Compound	Symmetry	Case	Theory	Remark	Result	observed
MoV2C2	Cmc21	-	SevenNet-l3i5 (machine-learned potential)	-	bulk modulus 254 GPa	-
SnPb2MgS4	C2/m	-	TM	-	electron effective mass 0.26 m_e	-
1T-PtS2	-	+4.5% shear strain between [11-20] and [0001]	optB88-vdW	doubtful	electron effective mass 0.27 m_e	-
KRb2Ag3BiSb	R3m	-	optB88-vdW	without LO-TO splitting	highest zone-center phonon 188 cm-1	-
NiNaBaF6	C2	on the lattice of BaCuNiF6	PBEsol	-	mean distance to the nearest neighbour 1.978 Å; mean distance from the Na site to its 4 nearest neighbours 2.194 Å	-
ordered Ta0.5Nb0.5Pd2	Cmmm	-	PBEsol	without LO-TO splitting	highest zone-center phonon 213 cm-1	-
CaRu2BPb2	P4/mmm	-	r2SCAN	-	density of states within about 0.2 eV of the Fermi level 0.300 states/eV per atom	-
C4H9Cl2F3O3PSeSb	P21/c	on the lattice of C4H9Cl2F3O3PSSb	HISS+SOC	-	calculated band gap 4.94 eV	-
TlZn4Cu5	P4/mmm	-	HSE06	-	calculated band gap 0.00 eV	-
BiBa2Br	R-3m	-	evGW0@r2SCAN	-	calculated band gap 1.81 eV	-
CoV5Si2	P-4m2	+3.6% uniaxial strain along [110]	mBEEF	-	density of states within about 0.2 eV of the Fermi level 0.745 states/eV per atom	-
Tl3AsSe3	R3m	+0.75% uniaxial strain along [1-100]	rev-vdW-DF2	-	energy relative to the unstrained cell 0.088 meV/atom; uniaxial stress, positive in tension 0.123 GPa	-
CO2	Pbcn	at 3 GPa	LDA	-	volume 11.0 Å³/atom	CO2 (Pa-3) at ambient pressure: volume 14.82 Å³/atom (150 K, diffraction)
trigonal Ge2Bi2Te5	-	-1.6% biaxial strain in the (0001) plane	LDA	doubtful: the gap is so narrow that the bands may be inverted	hole mass (harmonic mean over directions) 0.049 m_e	-
ordered InGaTe1.5Se1.5	Cm	on the lattice of In2Ga2Te3S3	GW (G0W0@r2SCAN)	-	calculated smallest direct gap 1.233 eV	-
B5PAs2Sb2	I-4m2	-	r2SCAN	-	transverse speed of sound in a polycrystal 4.699 km/s; elastic Debye temperature 623.7 K	-